At the DFT (PBE) level, CaSm₂S₂F₄ (I4/mmm) shows a volume of 16.3 A^3/atom.
At the r²SCAN+rVV10 level, UO₂(OH)₂·H₂O (Cc) shows a volume of 11.3 A^3/atom.
According to r2SCAN meta-GGA, BaZn2Sb2 (Pnma) has a volume of 27.9 A^3/atom.
According to r2SCAN meta-GGA, Li₃Al₂H₈(BH₄) (C2) has a volume of 11.2 A^3/atom.
According to r2SCAN meta-GGA, Heusler Ru₂MnSb has a volume of 15.0 A^3/atom.
At the DFT (PBE) level, SmDy2O4I (Cmcm) shows a volume of 18.6 A^3/atom.
According to r²SCAN+rVV10, NaCaNi₄As₄ (P4/nmm) has a volume of 16.0 A^3/atom.
According to HSE06 hybrid DFT, BeAl₂O₄ (R3̄m) has a volume of 8.1 A^3/atom. Experiment gives BeAl2O4 (Pnma) a volume of 8.14 Å³/atom (diffraction).
According to r²SCAN+D4, Si2H5Cl2 (P1) has a volume of 17.8 A^3/atom.
At the r2SCAN meta-GGA level, Rh₅Be₃Zn₂ (P4/mmm) shows a volume of 11.7 A^3/atom.
At the vdW-DF3-opt2 level, HoPd₄Au₃ (Pmmm) shows a volume of 16.8 A^3/atom.
According to r²SCAN+D4, C2N2SF2 (P21/m) has a volume of 16.6 A^3/atom.
According to r²SCAN+rVV10, (Se₂S₆)(I₂) (Cm) has a volume of 32.7 A^3/atom.
According to DFT (PBE), Cs3OCl (Pnma) has a volume of 36.8 A^3/atom. Experiment gives it a volume of 34.30 Å³/atom (diffraction).
According to HSEsol, Cs₂TlLaI₆ (Fm3̄m) has a volume of 52.9 A^3/atom.
According to r2SCAN meta-GGA, Nb3Si (Cmcm) has a volume of 17.1 A^3/atom. Experimentally, Nb3Si (Pm-3m) has a volume of 18.79 Å³/atom (diffraction).
According to r²SCAN+rVV10, UMnC2 (Pnma) has a volume of 11.6 A^3/atom.
According to r2SCAN meta-GGA, Cs₂GaH₄I (P2₁/m) has a volume of 26.0 A^3/atom.
According to r2SCAN meta-GGA, Ta₃Co₈Si₃ (Fm3̄m) has a volume of 12.1 A^3/atom.
According to r²SCAN+U, Na₃CrO₄ (I4̄2m) has a volume of 14.6 A^3/atom.
At the r²SCAN+rVV10 level, Lu₂SnTe₄ (C2/m) shows a volume of 33.2 A^3/atom.
According to r2SCAN meta-GGA, Li₂AgF₄ (I4/mmm) has a volume of 11.7 A^3/atom.
At the r2SCAN meta-GGA level, Na₅Fe₆Ge₂As₄ (Cmm2) shows a volume of 19.8 A^3/atom.
According to r2SCAN meta-GGA, Mg₂CdBi₂ (P3m1) has a volume of 28.2 A^3/atom.
At the r2SCAN meta-GGA level, MgSnO₃ (P3̄1c) shows a volume of 11.6 A^3/atom.
At the r2SCAN meta-GGA level, Y₃Cu₃O₇ (Cm) shows a volume of 14.3 A^3/atom.
According to r2SCAN meta-GGA, YFe₂Si₂ (I4/mmm) (no spin) has a volume of 14.8 A^3/atom.
At the r²SCAN+rVV10 level, NaFe₄S₄ (Cmmm) shows a volume of 19.5 A^3/atom.
At the DFT (PBE) level, KYF4 (P4/mmm) (no spin) shows a volume of 15.7 A^3/atom. As measured, KYF4 (P32) has a volume of 16.39 Å³/atom (293 K, diffraction).
According to r²SCAN+rVV10, Ag₂HgBr₄ (I4̄) has a volume of 30.1 A^3/atom.
According to r2SCAN meta-GGA, CuTaS₂ (P6₃mc) has a volume of 16.2 A^3/atom.
According to r²SCAN+U, FeTiO₃ (C2/c) has a volume of 10.9 A^3/atom. Experimentally, FeTiO3 (R-3) has a volume of 10.53 Å³/atom (diffraction).